DFT results

[HSE06] Fe7Pt (space group Pmmm, no. 47): polycrystalline longitudinal sound velocity = 4.562 km s⁻¹, S-wave velocity of the polycrystalline material = 1.819 km s⁻¹, θ_D from elastic constants = 261.7 K
[PBEsol] Np (space group Im-3m, no. 229): polycrystalline longitudinal sound velocity = 3.164 km s⁻¹, S-wave velocity of the polycrystalline material = 0.960 km s⁻¹, θ_D from elastic constants = 127.0 K [measured: Np (Pnma): longitudinal speed of sound 3.34 km/s (polycrystal, 298 K, Ultrasonic pulse overlap), transverse speed of sound 2 km/s (polycrystal, 298 K, Ultrasonic pulse overlap), Debye temperature 163 K (298 K, calorimetric)]
[CHGNet 0.3.0 (machine-learned potential)] MnAl (space group Pm-3m, no. 221) (remark: doubtful: the cell is unstable against strain in DFT): polycrystalline longitudinal sound velocity = 4.888 km s⁻¹, S-wave velocity of the polycrystalline material = 2.111 km s⁻¹, θ_D from elastic constants = 302.7 K
[PBEsol] Al4B3As7 (space group Imm2): polycrystalline longitudinal sound velocity = 6.297 km s⁻¹, S-wave velocity of the polycrystalline material = 3.684 km s⁻¹, θ_D from elastic constants = 459.1 K
[MACE-MPA-0 (machine-learned potential)] Y2Se3 (space group Ia-3, no. 206): polycrystalline longitudinal sound velocity = 4.104 km s⁻¹, S-wave velocity of the polycrystalline material = 2.176 km s⁻¹, θ_D from elastic constants = 234.3 K
[PBEsol] Co3Ni5 (space group P4/mmm): polycrystalline longitudinal sound velocity = 6.507 km s⁻¹, S-wave velocity of the polycrystalline material = 3.595 km s⁻¹, θ_D from elastic constants = 546.5 K
[PET-OMAD-S (machine-learned potential)] fluorite-type AuAl2: polycrystalline longitudinal sound velocity = 4.414 km s⁻¹, S-wave velocity of the polycrystalline material = 2.171 km s⁻¹, θ_D from elastic constants = 276.7 K [measured: Debye temperature 297 K (CaF2 type, calorimetric, from 1.4-4.2 K heat capacity, low-temperature calorimetry)]
[r2SCAN] Gd3Pb7 (space group Cmmm, no. 65): polycrystalline longitudinal sound velocity = 2.831 km s⁻¹, S-wave velocity of the polycrystalline material = 1.528 km s⁻¹, θ_D from elastic constants = 165.6 K
[PET-OMat-S (machine-learned potential)] pyrite-type PtP2 (space group Pa-3): polycrystalline longitudinal sound velocity = 6.006 km s⁻¹, S-wave velocity of the polycrystalline material = 3.651 km s⁻¹, θ_D from elastic constants = 478.5 K
[PBEsol] Mn2Pt3Au3 (space group Pmmm, no. 47): polycrystalline longitudinal sound velocity = 4.124 km s⁻¹, S-wave velocity of the polycrystalline material = 2.006 km s⁻¹, θ_D from elastic constants = 269.6 K
[PET-OMat-S (machine-learned potential)] ZrMnCoSn (space group F-43m, no. 216): polycrystalline longitudinal sound velocity = 5.490 km s⁻¹, S-wave velocity of the polycrystalline material = 3.139 km s⁻¹, θ_D from elastic constants = 417.2 K
[MACE-MPA-0 (machine-learned potential)] Ba4Fe (space group Pm-3m, no. 221): polycrystalline longitudinal sound velocity = 2.218 km s⁻¹, S-wave velocity of the polycrystalline material = 1.175 km s⁻¹, θ_D from elastic constants = 104.7 K
[EAM (force field)] WPd12 (space group Im-3): polycrystalline longitudinal sound velocity = 4.492 km s⁻¹, S-wave velocity of the polycrystalline material = 1.876 km s⁻¹, θ_D from elastic constants = 251.3 K
[PET-OMat-S (machine-learned potential)] TiRu7 (space group Fm-3m): polycrystalline longitudinal sound velocity = 6.186 km s⁻¹, S-wave velocity of the polycrystalline material = 3.358 km s⁻¹, θ_D from elastic constants = 462.7 K
[PBEsol] CoPt4Ni3 (space group I4/mmm, no. 139): polycrystalline longitudinal sound velocity = 4.924 km s⁻¹, S-wave velocity of the polycrystalline material = 2.576 km s⁻¹, θ_D from elastic constants = 366.1 K
[PBEsol] Fe5GaPb2 (space group I4/mmm): polycrystalline longitudinal sound velocity = 4.086 km s⁻¹, S-wave velocity of the polycrystalline material = 2.042 km s⁻¹, θ_D from elastic constants = 278.9 K